First-principles data

GGA-PBEsol gives tetragonal Ta3TiMo2 in P4/mmm a second-order elastic constant C33 of 297.0 GPa, a second-order elastic constant C44 of 56.26 GPa, a direction-averaged ωp of 6.076 eV, a free-carrier plasma energy in the ab plane of 6.791 eV, a c-axis Drude plasma frequency of 4.303 eV and a mean ρ0 × λ over crystal directions of 6.643 10⁻¹⁶ Ω m².
GGA-PBEsol gives Zr2MoPd in Fm-3m an E_form of -0.37 eV atom⁻¹.
r²SCAN gives monoclinic Pb2HgSn3Se6 in C2/m (uniaxial [010] strain of -3%) an a of 18.56 angstrom, a lattice constant b of 4.203 angstrom, a lattice constant c of 8.874 angstrom, a crystal density of 7.190 g/cm3, a ⟨dNN⟩ of 2.813 angstrom and a shortest Sn nearest-neighbour distance of 2.724 angstrom.
r2SCAN-L gives rhombohedral In2GeS in R-3m an average volume per atom of 22.8 Å^3/atom.
r²SCAN gives trigonal Mg3Cd2ZnSe6 in P3m1 an average volume per atom of 26.5 Å^3/atom.
r²SCAN gives trigonal CaMg2Bi2 in P-3m1 (pressurized to 2 GPa) an average volume per atom of 28.7 Å^3/atom. Measurements on CaMg2Bi2 (P-3m1) at ambient pressure find a volume of 29.76 Å³/atom (diffraction).
AM05 gives monoclinic KRbSrZn2Se4 in Cm (remark: doubtful: it includes the strain energy of another functional's geometry) an E_form of -1.15 eV atom⁻¹.
PET-MAD-S 1.6 (machine-learned potential) predicts that monoclinic Sc6Si2Te3Se in C2 has an average volume per atom of 23.2 Å^3/atom.
GGA-PBEsol predicts that orthorhombic ordered Ge0.25Si0.75 in Cmme has an E_form of 0.11 eV atom⁻¹.
GGA-PBEsol gives LuGeTe in P4/nmm (remark: without LO-TO splitting) a top zone-centre optical mode of 154 1/cm.
GGA-PBEsol gives InGa3PSb3 in Cm a mean density of states in a window of roughly ±0.2 eV centred on EF of 0.392 states/eV per atom.
r²SCAN gives trigonal TiWSe2Te2 in P3m1 a mean density of states in a window of roughly ±0.2 eV centred on EF of 0.232 states/eV per atom.
DFT-LDA predicts that tetragonal Hg2AgAlS4 in I-42m has an average volume per atom of 22.3 Å^3/atom.
r²SCAN gives orthorhombic GeS2 in Fdd2 a lattice constant b of 22.70 angstrom, a crystal density of 2.706 g/cm3 and a ⟨dNN⟩ of 2.226 angstrom. In experiments on GeS2 (Fdd2), a = 11.66, b = 22.34, c = 6.86 Å (diffraction, on the paper's own axes) and the density is 2.94 g/cm³ (orthorhombic, 287 K).
BEEF-vdW predicts that orthorhombic Ba2PtAu in Amm2 has a mean density of states in a window of roughly ±0.2 eV centred on EF of 0.565 states/eV per atom and an average Fermi velocity of 5.141 10⁵ m/s.
r²SCAN predicts that cubic CaCu4In in F-43m (uniaxial [001] strain of +1.5%) has a crystal density of 7.284 g/cm3, a ⟨dNN⟩ of 2.659 angstrom, a shortest Cu nearest-neighbour distance of 2.503 angstrom, a distance from copper to the furthest atom in its first coordination sphere of 2.563 angstrom and a mean transverse normal strain of -0.478 %.